Computed values

HISS gives a neutral Ga-on-Cu antisite in CuGa2Te4 [P-42m] (28-atom cell) a DOS near EF (about ±0.4 eV) of 0.302 states/eV per atom.

PET-OMAD-S (machine-learned potential) predicts that the Ag3AuY2(110) surface [P4mm, #99] (d_slab = 10.4 Å) has a surface energy γ of 0.97 J m⁻².

r²SCANh predicts that Mn2Li3NaBr4Cl4 [Pm, #6] has a calculated band gap of 4.27 eV.

HISS gives the HNiOCl(010) surface [R3m, #160] (d_slab = 4.9 Å) an ionization energy of 7.96 eV.

HSE06 predicts that Cl substituting for Se (site 4 of 6) in a sheet of PdZrWSe6 (1 in 18) (remark: doubtful) has a work function Φ of 5.57 eV.

r2SCAN gives Ga substituting for Si (site 1 of 4) in TiSi4TaC6 [P3m1] (1 in 16) an energy of substitution of 1.15 eV.

HSE06 gives a (010) film of TiRh2 (about 12 Å thick, with Hf for the outermost Ti) a work function Φ of 4.73 eV.

r2SCAN predicts that SnAg5Mg4 [P4/mmm, #123] has a DOS near EF (about ±0.2 eV) of 0.269 states/eV per atom.

As measured, YTaN2O (alloy, Pnma) has a band gap of 2.1 eV (diffuse reflectance). HSE12+SOC gives YTaN2O [Pmc21] a calculated band gap of 3.97 eV.

r2SCAN gives the Pt3Co4(100) surface [I4/mmm, #139] (d_slab = 5.3 Å) a DOS near EF (about ±0.2 eV) of 0.864 states/eV per atom, a spin polarization around the Fermi energy of -61.39 % and a maximum local spin moment of 2.185 μB.

HSE06 gives the (11-20) surface of CdZn2STe2 [P3m1] (6.4 Å film) a conduction band minimum below the vacuum level of 3.41 eV.

r²SCAN+SOC predicts that lead replacing antimony (PbSb) (5-fold site) in Ir4MgSr2Sb3 [P-4m2, #115] (1 out of 12) has a DOS near EF (about ±0.4 eV) of 0.474 states/eV per atom.

vdW-DF-C09 predicts that neutral cobalt on the iridium site (CoIr) in CoIrSc2 [Fm-3m, #225] (periodic cell with 32 atoms) has a DOS near EF (about ±0.4 eV) of 0.457 states/eV per atom, a spin polarization around the Fermi energy of 9.87 %, a net spin magnetic moment per cell of 2.132 μB and a maximum local spin moment of 0.408 μB.

LDA (VWN) gives Zr2ZnIn [I4/mmm] a DOS near EF (about ±0.2 eV) of 0.784 states/eV per atom and a mean Fermi speed of 4.184 10⁵ m/s.

PBEsol gives platinum replacing silver (PtAg) (12-fold site) in Cu4Ag3 [I4/mmm, #139] (1 out of 15) a DOS near EF (about ±0.4 eV) of 0.289 states/eV per atom.

SevenNet-0+D3(BJ) (machine-learned potential) predicts that Sb4O2S2TeSe [Cm, #8] has a maximum zone-centre phonon frequency ω_max of the modelled cell of 552.3 cm-1 and an E_mix (ref. Sb2OSSe and Sb2OSTe, both C2/m) of 1.820 meV atom⁻¹.

PBEsol predicts that a thin film exposing the (10-10) face of Ti2WO6 (roughly 13 angstroms thick, using the ordered phase's crystallographic axes) has a cell parameter a of 4.387 Å, a unit cell dimension b of 4.954 Å, an avg. NN distance rNN of 1.919 Å and a separation of the outermost nuclei along the surface normal of 11.39 Å.

BLYP gives neutral tellurium on the cadmium site (TeCd) (site 2 of 4) in Hg2Cd4S3Te3 [P1, #1] (vs. pure elements, 24 atoms/cell) an E_form of 2.43 eV.

r2SCAN predicts that a neutral lithium vacancy (VLi) in lithium hexafluorotitanate [P-31m, #162] (vs. pure elements, 27 atoms/cell) has an E_form of 7.75 eV.

PBEsol gives CoFeB2 [P21/c, #14] a DOS near EF (about ±0.4 eV) of 0.709 states/eV per atom, a spin polarization around the Fermi energy of -43.32 % and a maximum local spin moment of 0.948 μB.

Experimentally, ZnTe (F-43m) has a static permittivity of 10.3 (zincblende). PBEsol predicts that ZnTe [F-43m] (remark: doubtful) has a static k value of 11.4.

MACE-MPA-0 (machine-learned potential) predicts that phosphorus replacing sulfur (PS) (site 2 of 2) in ScCsS2 [R3m, #160] (1 out of 14) has an energy of substitution of 2.39 eV.

PBEsol predicts that the Hf4C2AsTe(11-20) surface [P-6m2, #187] (d_slab = 5.1 Å) has a work function Φ of 3.97 eV.

HISS+SOC predicts that a thin film exposing the (11-20) face of Zn6Ir2Mg (t_film ≈ 7 Å, surface ∥ parent {10-10}_hex) (remark: doubtful) has a DOS near EF (about ±0.2 eV) of 0.276 states/eV per atom.

HSE06 gives Sc substituting for Sr in SrLaCu2As2 [P-3m1] (1 in 4) a DOS near EF (about ±0.4 eV) of 0.367 states/eV per atom.

r2SCAN gives the (001) surface of CoVO4 [C2/m] (5.9 Å film) a magnetic moment of 0.50 μB per atom.

When undoped MgO (rock salt, Fm-3m) is measured, the band gap is 7.83 eV. PBEsol gives chromium replacing magnesium (CrMg) in magnesium oxide [Fm-3m, #225] (1 out of 27) a calculated largest Eg near the Fermi energy of 2.359 eV and a calculated E_gap (HOMO-LUMO) of 0.492 eV.

MN15-L predicts that ZrRhGa [P-62m] (remark: doubtful: the cell's symmetry or starting geometry may have kept it from a lower structure) has a DOS near EF (about ±0.4 eV) of 0.574 states/eV per atom.

PET-OMAD-S (machine-learned potential) predicts that cadmium replacing aluminum (CdAl) in Sn3AlIr4La2 [P-4m2, #115] (1 out of 4) has an energy of substitution of 0.98 eV.

HSEsol predicts that Co substituting for Rh in Mg4IrRhSn2 [P-6m2] (1 in 4) has a DOS near EF (about ±0.4 eV) of 0.335 states/eV per atom.

PBEsol gives Re substituting for Mo in WMoRh2Co4 [Amm2] (1 in 4) a cell parameter a of 4.131 Å, a unit cell dimension b of 5.206 Å, a unit-cell edge length c of 9.024 Å, an average nearest-neighbor distance at the 12-coordinate dopant site of 2.566 Å and a relative change in mean atomic volume of -0.128 %.

TM gives the PdCo3(100) surface [I4/mmm, #139] (d_slab = 3.6 Å) a magnetic moment of 1.53 μB per atom.